Calculated properties

Cu2Ni5O8 (space group Immm) was studied in DFT (r2SCAN), where its maximum magnetic moment on an individual atom equals 1.58 μB, its abs((N_↑ − N_↓)/(N_↑ + N_↓)) at E$_F$ equals 85 % and its magnetic energy difference ΔE = E$_{other}$ − E$_{FM}$ (lowest-energy other order) equals -142 meV per magnetic atom. Within DFT (r2SCAN), MnCo4SiB2 (space group I4/mcm) is found to have a magnetic moment per atom of 0.00 μ_B/atom. Within DFT (r2SCAN), MnYSi (space group P4/nmm, #129) is found to have a formation enthalpy of -0.67 eV atom⁻¹. Within DFT (r2SCAN), ScNi2 (space group Fd-3m) (partner: Ru(0001)) is found to have a work of adhesion W$_{ad}$ on Ru(0001) (r2SCAN) of 3.79 J m-2. SrBaB$_2$O$_5$ (space group P4/nbm, #125) was studied in DFT (r2SCAN), where its crystal density equals 4.76 g/cm3, its energy above the convex hull of competing phases equals 53 meV atom⁻¹ and its cohesive energy of the solid equals 6.34 eV atom⁻¹. Within DFT (r2SCAN), Co$_3$MnSi$_2$ (space group P-3m1, #164) is found to have a magnetic moment per atom of 1.00 μ_B/atom. Within DFT (r2SCAN), Fe$_2$SrAs$_2$ (space group I4/mmm, #139) is found to have a maximum magnetic moment on an individual atom of 2.86 μB, a J$_s$ of 0.00 T, an abs((N_↑ − N_↓)/(N_↑ + N_↓)) at E$_F$ of 0.0 % and a magnetic energy difference ΔE = E$_{other}$ − E$_{FM}$ (lowest-energy other order) of -226 meV per magnetic atom. Experiment gives Fe2SrAs2 (I4/mmm) an ordered moment of 0.94 μB (for Fe). Within DFT (r2SCAN), α-Cr$_2$O$_3$ is found to have a crystal density of 5.24 g/cm3, an energy above the convex hull of competing phases of -170 meV atom⁻¹ and a cohesive energy of the solid of 5.52 eV atom⁻¹. In the lab, it shows a density of 5.215 g/cm³ (Fe2O3 type) and a cohesive energy of 5.54 eV per atom (heats of formation). MnAs (space group P6$_3$/mmc, #194) was studied in DFT (r2SCAN), where its volume equals 17.9 A^3/atom. Measurements on MnAs (Pnma) find a volume of 16.73 Å³/atom (diffraction). AlFe$_3$O$_6$ (space group R32, #155) was studied in PBE+U, where its magnetic moment per atom equals 0.00 μ_B/atom. Within DFT (r2SCAN), Co$_{15}$Th$_2$Br$_2$ (space group P-3, #147) is found to have a volume of 16.5 A^3/atom. Within DFT (r2SCAN), NaMgFeAs2 (space group P3m1) is found to have a magnetic moment per atom of 0.00 μ_B/atom.